Computed values

Ti (Fm-3m) was studied in DFT (r2SCAN), where its elastic stiffness constant C44 equals 65.85 GPa, its unscreened plasma energy averaged over polarisation directions equals 5.652 eV, its directionally averaged resistivity–mean free path product equals 5.918 10⁻¹⁶ Ω m², its Poisson's ratio from the Hill-averaged bulk and shear moduli equals 0.341, its isotropic aggregate VP equals 6.003 km/s and its vt (polycrystal) equals 2.951 km/s. In the lab, Ti (P63/mmc) shows a plasma energy of 2.52 eV (Drude fit by eye to infrared optical constants), a Poisson's ratio of 0.31 (polycrystal, 298 K, typical value, isotropic) and a longitudinal speed of sound of 6130 m/s (293 K). In the lab, Ti (hcp, P63/mmc) shows a transverse speed of sound of 3092 m/s, or 3.092 km/s (polycrystal). Within DFT (PBEsol), Heusler ZrPd2Al (No. 225) is found to have a formation energy per atom of -0.8 eV/atom. Within DFT (PBEsol), gallium antimonide is found to have an average volume per atom of 29 Å^3/atom. Within DFT (PBEsol), TiMoC (R3m) (remark: without LO-TO splitting) is found to have a highest-frequency Γ mode without LO–TO splitting of 693 cm⁻¹. Within DFT (LDA), AgMo (P4/nmm) (on the lattice of WMo) is found to have an electronic DOS in a window of about ±0.2 eV centered on the Fermi energy of 0.742 states/eV per atom and an avg. Fermi velocity vF of 4.013 10⁵ m/s. CdSe (Cmc21) was studied in DFT (PBE), where its average volume per atom equals 30 Å^3/atom. When CdSe (P63mc) is measured, the volume is 28.05 Å³/atom (diffraction). Within bond-order (force field), zinc telluride (uniaxially strained by +3% along [111]) is found to have a strain energy of 5.035 meV per atom and a uniaxial stress σ (positive in tension) of 1.931 GPa. SrGe2 (P-3m1) was studied in DFT (LDA), where its average volume per atom equals 24 Å^3/atom. Experimentally, it has a volume of 25.11 Å³/atom (diffraction). hcp yttrium (No. 194) was studied in DFT (PBEsol), where its ρ0λ within the basal plane equals 14.00 10⁻¹⁶ Ω m², its bulk resistivity × MFP, c direction equals 6.173 10⁻¹⁶ Ω m², its Poisson's ratio from the Hill-averaged bulk and shear moduli equals 0.240, its isotropic aggregate VP equals 4.076 km/s, its vt (polycrystal) equals 2.385 km/s and its θD^el equals 249.6 K. When it is measured, the Poisson's ratio is 0.243 (α), the longitudinal speed of sound is 4280 m/s, or 4.28 km/s (α), the transverse speed of sound is 2.52 km/s and the Debye temperature is 244.4 K (α, 0 K, calorimetric). tetragonal B3N2P (No. 119) was studied in DFT (PBEsol), where its lowest q = 0 optical phonon frequency ν_opt (minus sign if imaginary) equals 350.9 cm⁻¹. Within DFT (LDA), Ag3Sn (P-3m1) is found to have an electronic DOS in a window of about ±0.2 eV centered on the Fermi energy of 0.286 states/eV per atom and an avg. Fermi velocity vF of 11.37 10⁵ m/s. Within DFT (PBEsol), β-lead dioxide (No. 136) (at 1.5 GPa) is found to have a lowest q = 0 optical phonon frequency ν_opt (minus sign if imaginary) of -37.41 cm⁻¹. Within PET-OMat-S+D3(BJ) (machine-learned potential), rhombohedral Mg2PI (No. 166) (remark: without LO-TO splitting) is found to have a highest-frequency Γ mode without LO–TO splitting of 312 cm⁻¹. Within DFT (r2SCAN), HfTi3Al2C2 (P3m1) is found to have an elastic stiffness constant C33 of 282.5 GPa, an elastic stiffness constant C44 of 116.0 GPa, a Poisson's ratio from the Hill-averaged bulk and shear moduli of 0.176, an isotropic aggregate VP of 7.284 km/s, a vt (polycrystal) of 4.567 km/s and a θD^el of 613.2 K. trigonal AgCuAl (No. 156) was studied in DFT (PBEsol), where its crystallographic density Dx equals 7.555 g/cm^3, its average nearest-neighbor distance equals 2.593 Å, its a equals 2.811 Å, its cell parameter along the c axis equals 6.371 Å and its avg. NN distance at the Ag site (12 neighbors) equals 2.778 Å. Within DFT (PBEsol), InBPSb (R3m) (+3% biaxial strain in the (0001) plane, other dimensions held) is found to have a CBM effective mass of 0.18 m₀. ScAlN2 (P4/mmm) was studied in DFT (r2SCAN), where its theoretical E_gap equals 1.1 eV. Within PET-OMAD-S (machine-learned potential), tetragonal RuRhNiAl3 (No. 99) is found to have a compression modulus of 182 GPa. NaLaS2 (R-3m) was studied in DFT (PBEsol), where its theoretical Eg^dir equals 2.865 eV. B3 aluminum phosphide was studied in WC, where its average volume per atom equals 20 Å^3/atom. Within rigid-ion Morse (force field), NaCl-type strontium oxide is found to have a compression modulus of 76 GPa. As measured, it has a bulk modulus of 89.28 GPa (298 K, isothermal). rhombohedral ordered Sc0.75Ga0.25N (No. 166) was studied in DFT (PBEsol), where its lowest q = 0 optical phonon frequency ν_opt (minus sign if imaginary) equals 105.9 cm⁻¹, its lattice thermal conductivity (κxx + κyy + κzz)/3 at room temperature equals 10.21 W/m·K, its κL perpendicular to c at room temperature equals 12.56 W/m·K, its lattice thermal conductivity parallel to c (300 K) equals 5.502 W/m·K and its isotopically pure lattice thermal conductivity κ_pure at room temperature, averaged over x, y and z equals 10.24 W/m·K. Within DFT (LDA), beta-tin germanium is found to have an average volume per atom of 18 Å^3/atom. Experiment gives Ge (Fd-3m) a volume of 22.64 Å³/atom (298 K, diffraction). Within PBE0, rock-salt calcium selenide is found to have a theoretical Eg^dir of 4.709 eV. In the lab, it shows a smallest direct gap of 4.9 eV (NaCl type, single crystal, 2 K, direct gap at X point).